Formula  Symmetry  Case  Theory  Remark  Result  experiment
Ag5Al3  P4/mmm  -  DFT-PBEsol  -  volume 16.0 Å³/atom  -
AlCuHg2S4  I-42m  lattice parameters set to CuHg2AlSe4 values  DFT-PBEsol  -  lowest optical phonon at the zone centre (negative if imaginary) 36.57 cm⁻¹  -
Sc3Pd2Au  P4/mmm  on the lattice of Sc3Pd2Ni  DFT-PBEsol  -  phonon-limited resistivity at 300 K 18.7 μΩ cm  -
AlCuTi  Imma  -  DFT-PBEsol  without LO-TO splitting  top optical phonon 499 cm-1  -
Ba2MgS4Sr  Cmmm  -  DFT-PBEsol  doubtful  mean electron mass 0.32 m_e  -
AlAs2Ga2P  P3m1  -  PET-OMat-S (machine-learned potential)  -  bulk modulus 66 GPa  -
AlGaN2  R-3m  at 6 gigapascals  DFT-PBEsol  -  volume 8.6 Å³/atom  -
AgCuHf2  P4mm  -  PET-MAD-S 1.6 (machine-learned potential)  -  bulk modulus 122 GPa  -
MgNiO2  Pmmm  uniaxial strain ε = -3% along [001]  DFT-HSE06  -  net moment 0.00 μB/atom  -
AuHg2InTe4  I-42m  -  PET-OMAD-S (machine-learned potential)  -  volume 33.7 Å³/atom  -
Cd2Te5Zn3  I-4m2  +2.4% shear, axes [100] and [001]  DFT-r2SCAN  -  lowest optical phonon at the zone centre (negative if imaginary) 32.43 cm⁻¹  -
GaSbSr  P3m1  -  PET-OMat-S+D3(BJ) (machine-learned potential)  -  bulk modulus 40 GPa  -
PbB2HfSe6  R-3  -  DFT (LDA)  -  hole mass (harmonic mean over directions) 0.439 m_e  -
manganese aluminum boride MAB phase  Cmmm  (001) in-plane biaxial strain of +1%  DFT-PBEsol  -  lowest optical phonon at the zone centre (negative if imaginary) 216.2 cm⁻¹  -
Al2PbS4  I422  -  revTPSS  -  volume 22.8 Å³/atom  -
Ge3Nb4SnZr4  Amm2  -  DFT-PBEsol  -  density of states within about 0.4 eV of the Fermi level 0.552 states/eV per atom; highest zone-centre vibration of the computed cell 281.8 cm⁻¹  -
alpha-Ti  P63/mmc  +2% uniaxial strain along [0001], other dimensions held  DFT-PBEsol  -  mean distance to the nearest neighbour 2.877 Å; shortest distance from Ti to its first shell of neighbours 2.877 Å; longest distance from Ti to its first shell of neighbours 2.902 Å  -
BaCd2Pt2  I4/mmm  at 3 gigapascals  SG4  -  volume 22.3 Å³/atom  -
AgBaFSe  P4/nmm  uniaxial strain ε = +2% along [100]  PET-OMAD-S+D3(BJ) (machine-learned potential)  -  volume 20.7 Å³/atom  -
RuW2  P4/mmm  -  PBEsol+DMFT  -  largest lasting moment of a d shell in the paramagnet 0.213 μB; largest instantaneous moment of a d shell 1.548 μB; mass enhancement of the quasiparticles 1.128  -
GaO3Sc  P63/mmc  -  CHGNet 0.3.0 (machine-learned potential)  -  volume 11.4 Å³/atom  -
Ag3CaGa2  Cmmm  (001) in-plane biaxial strain of +1%  MACE-MPA-0 (machine-learned potential)  without LO-TO splitting  top optical phonon 178 cm-1  -
TiO2(B)  C2/m  +1.5% uniaxial strain along [001], other dimensions held  DFT-r2SCAN  -  calculated smallest direct gap 3.368 eV  unstrained TiO2 (anatase, I41/amd): smallest direct gap = 3.98 eV (experiment quoted from earlier work)
AlAsCdTe  R3m  -  PET-OMAD-S (machine-learned potential)  -  bulk modulus 52 GPa  -